DFT results

Calculations on PdK2H6 [Fm-3m] with PET-OMAD-S (machine-learned potential) yield a longitudinal sound speed in the polycrystalline material of 3.445 km s⁻¹, an aggregate shear-wave velocity VS of 1.951 km s⁻¹ and a θD from elastic constants of 263.9 K.
Calculations on Zr2SiP3 [P-4m2] with rev-vdW-DF2 yield a density of states within about 0.2 eV of the Fermi energy of 0.285 states/eV per atom.
Calculations on cubic lead titanate with TPSS yield a V/N of 12.2 Å^3/atom. When PbTiO3 (P4mm) is measured, the volume is 12.62 Å³/atom (298 K, diffraction).
Calculations on RbCs4F5 [C2/m] with DFT-PBEsol yield a largest normal-mode wavenumber at the simulation cell's Brillouin-zone center of 204.5 1/cm.
With DFT-PBEsol, we obtain for TaAgAl2 [P4/mmm] a basal-plane ρλ of 16.35 10⁻¹⁶ Ω m², a bulk resistivity × MFP, c direction of 18.72 10⁻¹⁶ Ω m², a Hill-averaged Poisson ratio of 0.330, a longitudinal sound speed in the polycrystalline material of 4.810 km s⁻¹, an aggregate shear-wave velocity VS of 2.425 km s⁻¹ and a θD from elastic constants of 320.3 K.
Calculations on Pb2AuNi [P-3m1] (ε_biax = -3.6% in the (10-10) plane) with DFT-HSE06 (remark: without LO-TO splitting) yield a highest phonon wavenumber at q = 0 (without LO–TO splitting) of 241 1/cm.
With DFT-r2SCAN, we obtain for InIrZrMg [F-43m] a harmonic mean of the directional hole effective masses of 0.544 m_e, a Hill shear modulus of 54.64 GPa, a VRH Young's modulus of 145.2 GPa, an elastic tensor component C11 of 171.4 GPa and an elastic tensor component C12 of 125.8 GPa.
Calculations on BiLi5F8 [C2/m] with WC yield a ΔHf of -2.80 eV/atom.